Calculated properties

tantalum carbide (TaC) (P63/mmc, #194) by PBE -> lowest optical phonon at the zone centre (negative if imaginary) 172.6 cm⁻¹
lead tin niobium oxide (Pb2SnNbO6) (P4/mmm, #123), at 9 GPa by PBEsol -> lattice constant a 4.006 Å, lattice constant c 7.992 Å, density 9.350 g/cm³, mean distance to the nearest neighbour 2.153 Å, mean distance from the Nb site to its 6 nearest neighbours 1.989 Å
potassium bismuth niobium oxide (K2BiNbO6) (P4/mmm, #123) by PBEsol -> density 5.778 g/cm³, mean distance to the nearest neighbour 2.176 Å, lattice constant a 4.091 Å, lattice constant c 8.176 Å, mean distance from the Bi site to its 6 nearest neighbours 2.078 Å
CrNbCN (R3m, #160) by vdW-DF -> calculated band gap 0.00 eV
Au-Ag-Cu compound AuAgCu2 (P4/mmm, #123) by PBEsol (remark: doubtful) -> mean Fermi velocity 8.699 10⁵ m/s
Sn2ZrS6, sheet by PBE -> ionization energy 6.88 eV
indium gallium aluminum antimonide (InGaAlSb3) (Imm2, #44) by PBEsol -> longest distance from Ga to its first shell of neighbours 2.674 Å
europium iron oxide (Eu3FeO) (Pm-3m, #221) by PBE -> volume 24.1 Å³/atom
ordered Ga0.4Al0.6P0.4As0.6 (R3m, #160), +3% uniaxial strain along [1-100] by MACE-MPA-0+D3(BJ) (machine-learned potential) -> volume 22.0 Å³/atom
copper indium telluride (CuIn2Te4) (I-4, #82), +2% biaxial strain in the (100) plane by PBE -> density of states within about 0.2 eV of the Fermi level 0.541 states/eV per atom
I-AuBr, +3% biaxial strain in the (001) plane, other dimensions held by PBE+D3(BJ) -> hole mass (harmonic mean over directions) 0.524 m_e, energy relative to the unstrained cell 4.352 meV/atom, mean in-plane stress, positive in tension 0.824 GPa
trigonal Se by LDA -> shear modulus (Hill average) 26.16 GPa, Young's modulus (Hill average) 64.13 GPa, elastic constant C11 53.23 GPa, elastic constant C12 15.16 GPa, elastic constant C13 35.14 GPa; vs observed: shear modulus = 6.46 GPa (gray), Young's modulus = 23.4 GPa (hexagonal, isotropic average of single-crystal elastic constants, ultrasonics), C11 = 18.7 GPa (hexagonal, single crystal, 300 K), C12 = 7.3 GPa (trigonal, single crystal, 298 K), C13 = 20.2 GPa (at room temperature, on a single crystal)
LaYAl2O6 (P4/mmm) by r²SCAN -> calculated band gap 3.69 eV
PdCd3 (Pm-3m), +1.5% uniaxial strain along [001] by vdW-DF2 (remark: without LO-TO splitting) -> top optical phonon 142 cm-1
ordered Hf0.5Zr0.25Ti0.25N (P2/m, #10), +2% biaxial strain in the (001) plane by optB88-vdW -> density of states within about 0.2 eV of the Fermi level 0.367 states/eV per atom
NaLaHf2O6 (P4/mmm) by HSE06 -> calculated smallest direct gap 5.296 eV